Simulation summary

| formula | space group | case | experiment | method | remark | calculated energy gap [eV] |
|---|---|---|---|---|---|---|
| Cs$_2$ScAgBr$_6$ | Fm-3m | - | - | DD-r2SCANH | - | 5.4 |
| GaSF | P3m1 | - | - | HSE06+D3 | - | 4.6 |
| InB$_3$P$_4$ | P3m1 | - | - | HSE06 | - | 0.0 |
| Y$_3$NiZn$_2$Al$_3$ | P-62m | -2% [0001] uniaxial strain | - | HSE06 | - | 0.0 |
| Mn3Fe2Ni2 | Imm2 | at 20 GPa | - | HSE06 | - | 0.0 |
| La$_2$Pd$_3$Au$_4$ | Fmmm | -3% (100) biaxial strain | - | SOGGA | - | 0.0 |
| CuSiP$_2$ | I-42d | -2.4% [100] uniaxial strain | - | HSE06 | - | 0.0 |
| Ba$_2$IrO$_4$ | I4/mmm | -2% (001) biaxial strain | Ba2IrO4 (I4/mmm): band gap = 0.11 eV (film, 295 K, optical absorption edge) | rev-vdW-DF2 | - | 0.0 |
| strontium orthosilicate | I4/mmm | - | - | B3LYP | - | 6.3 |
| PdPt$_2$NiGe$_2$ | P3m1 | pressurized to 1.5 GPa | - | HSE06 | - | 0.0 |
| B3 beryllium telluride | - | - | band gap = 2.8 eV | HSE06 | - | 2.7 |
| Co$_3$Pt$_2$Ni$_3$ | R-3m | - | - | HSE06 | doubtful: the cell isn't fully relaxed | 0.0 |
| Li2EuGeS4 | I-42m | +1.5% biaxial strain in the (100) plane, other dimensions held | unstrained Li2EuGeS4 (I-42m): band gap = 2.54 eV | HSE06 | - | 1.7 |
| CsNaO2 | C2/c | - | - | HSE06 | - | 3.4 |
| PdNi2Zn | P4/mmm | on the lattice of PdNi2Al | - | PBEsol | - | 0.0 |
| Cu4ZnCdO8 | F-43m | - | - | HSE06 | - | 1.3 |
| ordered Cs$_{0.5}$Rb$_{0.5}$F$_2$ | P4/mmm | - | - | PBEsol | - | 0.0 |
| Fe$_5$Al$_3$ | Cmmm | -1.5% [001] uniaxial strain | - | PBEsol+DMFT | - | 0.0 |
| HfFePd6 | P4/mmm | - | - | rMS-RPBEl | - | 0.0 |
| C$_4$O$_2$Se$_4$ | P2$_1$/c | - | - | HSE06+D3 | - | 3.5 |
| sodium selenide | Cmcm | lattice parameters set to Ag$_2$Se values | - | HSE12s | - | 2.7 |
| Ti5TaRu6 | Cmmm | on the lattice of Ti5TaCo6 | - | BEEF-vdW | - | 0.0 |
| C$_5$H$_5$NTe$_3$ | P-1 | +2.4% (001) biaxial strain | - | HSE06+D3(BJ) | - | 0.8 |
| AlB2-type ScB2 | P6/mmm | - | band gap = 0 eV (a metal, no gap) | HSE06 | - | 0.0 |
| Rh$_5$Pt | Cmmm | - | - | r2SCAN+rVV10 | - | 0.0 |
| Ga$_4$AlB$_3$Sb$_8$ | Pmm2 | - | - | HSE06 | - | 0.4 |
| IrRu$_6$ | R-3m | - | - | GAM | - | 0.0 |
| TiPt$_7$ | I4/mmm | +0.5% (001) biaxial strain | - | r2SCAN | - | 0.0 |
| Pd$_2$NiSi$_4$ | C2/m | +0.8% [100] uniaxial strain | - | PBEsol | doubtful: it relaxed to a cell whose proportions differ from the given one's by over 8% | 0.0 |
| Ti$_3$MoAl$_2$ | P-3m1 | uniaxial ε_[0001] = +1.5%, ε$_⊥$ = 0 | - | LDA | - | 0.0 |
| ScAu$_3$O$_6$ | P-1 | - | - | AM05 | - | 1.0 |
| CaB$_2$GeO$_6$ | R-3 | - | - | PBEsol | - | 4.7 |